Calculated properties

LDA gives Ho1 Po1 in I4/mmm, tetragonal (+3% isotropic strain within the (001) plane) a magnetic moment of 0.00 μB/atom. TPSS predicts that Fe3 Ge1 in Pm-3m, cubic has a magnetic moment of 1.66 μB/atom. Measurements on it find a saturation moment per atom of 1.65 μB (cubic L1_2 (ε1), 0 K). PBEsol+U gives La1 Mo1 O4 in I41/amd, tetragonal a magnetic moment of 0.16 μB/atom. PBEsol gives Co3 Fe1 Zn4 in P4/mmm, tetragonal a magnetic moment of 0.69 μB/atom. PBEsol gives Au1 Mn1 S2 in P2/c, monoclinic a magnetic moment of 0.50 μB/atom. r2SCAN predicts that N4 V1 in P-1, triclinic (remark: not the ground state) has a magnetic moment of 0.45 μB/atom. r2SCAN gives Zr2CrWN4 in C2/m a magnetic moment of 0.36 μB/atom. OFR2 predicts that L12 Ni3Al (+2% isotropic strain within the (001) plane) has a magnetic moment of 0.19 μB/atom. When unstrained Ni3Al (L12, Pm-3m) is measured, the saturation moment per atom is 0.0575 μB. PBEsol predicts that Bi4 Co1 Fe4 in I4/m, tetragonal has a magnetic moment of 1.20 μB/atom. PBEsol predicts that Au3 Cu1 Ni8 in P-6m2, hexagonal (3 GPa) (remark: doubtful) has a magnetic moment of 0.25 μB/atom. r2SCAN predicts that Ca2 F1 Ni1 O3 in P4/nmm, tetragonal has a magnetic moment of 0.14 μB/atom. PBEsol predicts that Mo1 Nb1 Pt6 in P4/mmm, tetragonal has a magnetic moment of 0.34 μB/atom. LDA gives Se1 Te1 V1 in P3m1, trigonal a magnetic moment of 0.06 μB/atom. mTASK gives Cs1 F6 Os1 in R-3m, rhombohedral a magnetic moment of 0.38 μB/atom. HISS gives Co1 Ni3 Ru3 in Imm2, orthorhombic a magnetic moment of 0.97 μB/atom. v2-sregTM gives Al1 Ga1 Mn2 in P4/mmm, tetragonal a magnetic moment of 0.93 μB/atom. HSE06 gives Fe1 Mn2 Si2 in Immm, orthorhombic (remark: doubtful: it relaxed to a cell whose proportions differ from the given one's by over 8%) a magnetic moment of 1.92 μB/atom. PBEsol gives In3 Pu1 in Pm-3m, cubic a magnetic moment of 0.00 μB/atom. r2SCAN+SOC predicts that C8H32B6CrO2 in P21/c, monoclinic (3 GPa) (remark: not the ground state; doubtful: the run may have ended in a false, metastable or unconverged electronic or spin state) has a magnetic moment of 0.04 μB/atom. HISS predicts that Co1 In1 Re1 in I4mm, tetragonal has a magnetic moment of 0.39 μB/atom. HSE06 predicts that In1 Np2 Pd2 in P4/mbm, tetragonal (remark: not the ground state) has a magnetic moment of 1.65 μB/atom. HISS gives Ni5Al in Pmmn (remark: doubtful: it relaxed to a cell whose proportions differ from the given one's by over 8%) a magnetic moment of 0.68 μB/atom. r2SCAN+rVV10 gives Ba3 Cr1 O9 Ta2 in P-3m1, trigonal (uniaxially strained by -1% along [0001]) a magnetic moment of 0.13 μB/atom. BEEF-vdW gives F6 Nb1 V1 in I4/mmm, tetragonal (+2% isotropic strain within the (110) plane) a magnetic moment of 0.00 μB/atom. LDA gives Fe1 V1 in P4/mmm, tetragonal a magnetic moment of 0.34 μB/atom. In experiments on Fe1 V1 (Pm-3m), the saturation moment per atom is 0.41 μB (saturation magnetisation). v2-sregTM predicts that Ni4 Pt1 in I4/m, tetragonal (+2.4% biaxial strain in (001), no Poisson relaxation) has a magnetic moment of 0.64 μB/atom. PBEsol+SOC gives Au7 Ti5 in C2/m, monoclinic a magnetic moment of 0.09 μB/atom. r2SCAN predicts that Fe6 Mn1 in C2/m, monoclinic (remark: not the ground state; doubtful: it relaxed to a cell whose proportions differ from the given one's by over 8%) has a magnetic moment of 2.87 μB/atom. r2SCAN gives TiMoCo8Al2 in P3m1 a magnetic moment of 1.12 μB/atom. LDA gives Fe1 O6 Pb2 Ta1 in P4/mmm, tetragonal (remark: not the ground state) a magnetic moment of 0.38 μB/atom. optB88-vdW predicts that C10H10FeN4O10 in P-1, triclinic has a magnetic moment of 0.06 μB/atom. HSEsol predicts that Cr1 Cu5 in Cm, monoclinic has a magnetic moment of 0.00 μB/atom.